DFT results

Ni2BaGe2O7 [I4/mmm, #139] by rigid-ion Morse (force field) (remark: not the ground state) -> compression modulus 195 GPa
Al2CN2O2 [P63/mmc, #194] by DFT (r2SCAN) -> calculated band gap 3.5 eV
Ba4SnGeSeS7 [P1] by DFT-PBEsol -> compression modulus 29 GPa
CaCd2Sb2 [P-3m1] by PET-OMAD-S (machine-learned potential) -> mean atomic volume 28 Å3/atom; vs expt.: volume = 28.44 Å³/atom (diffraction)
MnHfSb2 [P-3m1] by hybrid DFT (HSE06) -> calculated band gap 0.0 eV
CuPt4 [I4/mmm, #139] by EAM (force field) -> mean atomic volume 14 Å3/atom
ordered CdI1.5Cl1.5 [C2, #5] by N12 -> ΔH_f -0.7 eV/atom
RuB [Immm, #71] by hybrid DFT (HSE06) -> calculated band gap 0.0 eV
ScNaSSe [P3m1, #156] by DFT (r2SCAN) -> ΔH_f -1.9 eV/atom
TaLiNa2S4 [P-42m, #111], +1% [100] uniaxial strain by DFT-PBEsol -> mean atomic volume 36 Å3/atom
InIr2Hf [P4/mmm, #123] by hybrid DFT (HSE06) -> near-Fermi-level density of states (DOS, window half-width ≈ 0.2 eV) 0.234 states/eV per atom, mean Fermi velocity ⟨v_F⟩ 8.024 10⁵ m/s
AlMgIr2 [P4/mmm, #123] by BLYP -> mean atomic volume 15 Å3/atom
L12 NbCo3 [Pm-3m] by DFT-PBEsol -> mean atomic volume 12 Å3/atom
VIrCo [P63/mmc], +1.5% biaxial strain in the (0001) plane, other dimensions held by DFT-PBEsol -> near-Fermi-level density of states (DOS, window half-width ≈ 0.2 eV) 0.725 states/eV per atom, E_strain 12.42 meV atom⁻¹, average in-plane normal stress (+ tensile, − compressive) 10.45 GPa
GaPtCa2O6 [R-3, #148], pressure: 16 GPa by DFT (r2SCAN) -> lowest optical phonon frequency at Γ (imaginary shown as negative) 82.80 1/cm
Al2ScB6 [P6/mmm, #191] by optB86b-vdW -> ΔH_f -0.4 eV/atom
ThCs2Br2Cl3I [Fmm2, #42] by DFT-PBEsol -> relative permittivity ε_r (electronic contribution, averaged over directions) 3.128, n_∞ (orientational average) 1.768
Hf2PbGeO8 [Cmm2] by mBJ -> directional harmonic mean hole mass ⟨1/m_h*⟩⁻¹ 2.359 mₑ
TiGeSi [F222, #22] by DFT (r2SCAN) -> total EPC strength λ 0.337, conduction-electron mean free path at 300 K 10.58 nm
Ni7Fe [Fm-3m, #225], at the lattice parameters of FePd7 by PBEsol+DMFT -> highest long-lived on-site d-electron moment in the paramagnetic (PM) phase 2.957 μ_B, largest unscreened (instantaneous) d-shell local moment 3.057 μ_B
Al7Ag [P4/mmm, #123] by hybrid DFT (HSE06) -> lowest optical phonon frequency at Γ (imaginary shown as negative) 59.81 1/cm
Cs2SI4 [I4/mmm] by DFT-PBEsol -> ΔH_f -1.0 eV/atom
ZnTaNb6 [I4/mmm, #139] by PET-OMat-S (machine-learned potential) -> modulus of rigidity (Hill average) 17.38 GPa, Young's modulus (Voigt–Reuss–Hill average) 50.25 GPa, second-order elastic constant C11 186.3 GPa, second-order elastic constant C12 144.4 GPa, second-order elastic constant C13 135.5 GPa, second-order elastic constant C33 184.7 GPa
Al2ZnZr [P4/mmm, #123] by hybrid DFT (HSE06) -> mean atomic volume 17 Å3/atom